Within LDA, Cs2TlMnCl6 [Fm-3m] (remark: doubtful: it includes the strain energy of another functional's geometry) is found to have a heat of formation of -1.7 eV per atom.
A (10-10) film of Mn2AlO6 (about 8 Å thick (on the ordered crystal's own axes)) was studied in PBEsol, where its vacuum work function equals 6.0 eV.
Within HSE06, the SrAgAl2Si (010) surface [Imm2] (film thickness 8.8 Å) is found to have a calculated band-gap energy of 0.0 eV.
The (100) surface of SrCu3Ge2 [C2/m] (7.1 Å film) was studied in BEEF-vdW (remark: doubtful: it includes the strain energy of another functional's geometry), where its surface energy γ equals 0.9 J/m2.
Within optB88-vdW, the (001) surface of Hf2ZrCN2 [Immm] (9.7 Å film) is found to have a calculated band-gap energy of 0.0 eV.
Within r2SCAN+rVV10, a neutral H interstitial in K2NaCoN6O12 [Fm-3] (44-atom cell) is found to have a calculated energy of the lowest unoccupied state relative to the highest occupied state of 1.381 eV.
Within r2SCAN+D3(BJ), AsSb4P [Cm] is found to have a cell volume per atom of 29 Å^3/atom.
Within vdW-DF-cx, the (110) surface of Sr2PtH6 [Cmce] (10.2 Å film) is found to have an E_vac − E_VBM of 3.8 eV.
Within mBEEF, the MgVN2 (10-10) surface [R-3m] (film thickness 6.7 Å) is found to have a net spin moment of 0.2 μB per atom.
Within r2SCAN+SOC, a ruthenium substitutional on iridium (6-fold site) in Ir3Ni5Si8 [Cm] (1 out of 6) is found to have a near-Fermi-level density of states (DOS, window half-width ≈ 0.4 eV) of 0.214 states/eV per atom.
the CoPd2Ni (11-20) surface [R3m] (film thickness 6.6 Å) was studied in PBEsol, where its vacuum work function equals 4.6 eV.
F substituting for N in MoN [Pm-3m] (1 in 12) was studied in PBEsol+D3(BJ)-ATM, where its near-Fermi-level density of states (DOS, window half-width ≈ 0.4 eV) equals 0.392 states/eV per atom.
Within PBEsol, Zn2SnGeP4 [Pm] is found to have a cell volume per atom of 21 Å^3/atom.
In substituting for Ge (site 8 of 9) in Ge9Si7 [Cm] (1 in 18) was studied in r2SCAN, where its a equals 13.12 angstrom, its b-axis lattice constant equals 3.930 angstrom, its lattice parameter c equals 13.75 angstrom, its mean dopant–neighbour distance over the 4 closest atoms equals 2.579 angstrom and its relative change in volume per atom equals 1.449 %.
Within PBEsol, the TiMo (100) surface [Pmmn] (film thickness 4.4 Å) is found to have a surface energy γ of 2.4 J/m2.
Cu2HgSnSeTe3 [Cm] was studied in r2SCAN, where its a equals 8.712 angstrom, its b-axis lattice constant equals 8.720 angstrom and its lattice parameter c equals 7.448 angstrom.
Within PBEsol, S substituting for O in Hf3ZrO [Pm-3m] (1 in 8) is found to have a near-Fermi-level density of states (DOS, window half-width ≈ 0.4 eV) of 0.750 states/eV per atom.
Within SCAN, Ta3Al2C [P4_132] is found to have a calculated energy of the lowest unoccupied state relative to the highest occupied state of 0.000 eV.
Within r2SCAN, RbNaSe [P4/nmm] is found to have an a of 4.873 angstrom and a lattice parameter c of 7.833 angstrom.
α-molybdenum diboride was studied in LDA, where its near-Fermi-level density of states (DOS, window half-width ≈ 0.4 eV) equals 0.494 states/eV per atom.
the SnGe5 (001) surface [P2_1/m] (slab thickness 10.1 Å, H-passivated) was studied in LDA, where its near-Fermi-level density of states (DOS, window half-width ≈ 0.2 eV) equals 0.023 states/eV per atom.
L12 YTl3 was studied in PET-MAD-S 1.6 (machine-learned potential), where its heat of formation equals -0.3 eV per atom.
Within LDA, a 2D sheet of CaZnAsCl [R-3m] (number of layers: 1) is found to have an E_vac − E_CBM of 3.8 eV.
Within MACE-MPA-0 (machine-learned potential), the neutral magnesium vacancy (site 2 of 2) in Mg3GeSi4N8 [C2] (supercell size: 32 atoms, reference: pure elements) is found to have a defect formation energy of 2.1 eV.
the inverse trirutile Cr2TeO6 (001) surface (film thickness 9.1 Å) was studied in r2SCAN, where its E_vac − E_VBM equals 7.2 eV.
Within HSE06, a (001) thin film of europium orthovanadate (around 11 angstroms thick, outermost oxygen swapped out for sulfur) (remark: doubtful: the run may have ended in a false, metastable or unconverged electronic or spin state) is found to have a vacuum work function of 5.2 eV.
Within PBEsol, CrCoNi2 [P4/mmm] (remark: doubtful) is found to have a compression modulus of 229 GPa.
Within PBEsol, the (110) surface of TaMo [I4/mmm] (4.8 Å film) is found to have a surface energy γ of 3.4 J/m2.
Within TASK, the In2AsSb (100) surface [P4/nmm] (film thickness 8.5 Å) is found to have a calculated band-gap energy of 0.0 eV. Experimentally, InAs0.50Sb0.50 (alloy, zinc blende, F-43m) has a band gap of 0.11 eV (film, 5 K, magneto-infrared transmission).
Within PET-OMAD-S (machine-learned potential), a zinc substitutional on aluminum in NbAuAl [P-6m2] (1 out of 12) is found to have a substitution energy of 0.5 eV.
The neutral aluminum vacancy (next to 2 Al and 3 Ni) in Y3NiAl3 [P-1] (supercell size: 28 atoms, reference: pure elements) was studied in HSE06 (remark: doubtful: it includes the strain energy of another functional's geometry), where its defect formation energy equals 2.1 eV.
the Ag7Zn2Ga2 (010) surface [Imm2] (film thickness 5.9 Å) was studied in PET-OMAD-S (machine-learned potential), where its surface energy γ equals 0.9 J/m2.